Computed values

Compound & Symmetry & Case & Functional & Result & measured \\
\hline
wurtzite AlP & - & +3% uniaxial strain along [1-100], other dimensions held & PBE+D4 & average high-frequency dielectric constant 8.262 & unstrained AlP (F-43m): electronic permittivity = 7.54 \\
GaLu2O6Sc & P-6m2 & - & DFT (LDA) & calculated minimum vertical band gap 2.813 eV & - \\
LaRu3Si2 & P6/mmm & - & DFT-PBEsol & D(E) averaged from about 0.2 eV below to about 0.2 eV above EF 0.929 states/eV per atom & - \\
A15 PtV3 & - & - & DFT (LDA) & D(E) averaged from about 0.2 eV below to about 0.2 eV above EF 1.392 states/eV per atom & - \\
SnSiO4 & P63 & -2% biaxial strain in the (0001) plane & DFT-PBE & elastic strain energy 2.817 meV/atom; mean in-plane stress σ∥ (positive = tensile) -1.047 GPa & - \\
Er2Ga10Mn & I4/mmm & - & DFT-PBE & cell volume per atom 19.2 Å3/atom & - \\
Cu3Ni3Sn2 & Pmm2 & at 6 GPa & DFT-PBE & longest Sn bond length in the first coordination shell 2.714 Å; relative volume change -3.895 % & - \\
Hf2Au & I4/mmm & - & DFT-PBEsol & lattice parameter a 3.209 Å; length of lattice vector c 11.55 Å; ρ 15.46 g/cm^3; mean nearest-neighbor separation 2.942 Å; d_min(Au–first shell) 2.942 Å; longest Au bond length in the first coordination shell 3.209 Å & a = 3.231, c = 11.606 Å (X-ray powder diffraction) \\
GeSSeSn & P4/mmm & - & PET-MAD-S 1.6 (machine-learned potential) & E_f -0.26 eV/atom & - \\
beta-Ge3N4 & P6_3/m & - & PBE+D3(BJ) & cell volume per atom 12.8 Å3/atom & - \\
ZnFe2Se4 & Fd-3m & spins alternating (001) planes & DFT-PBEsol & calculated bandgap 0.00 eV & - \\
SeSnTeZn & R3m & - & DFT (LDA) & E_f -0.27 eV/atom & - \\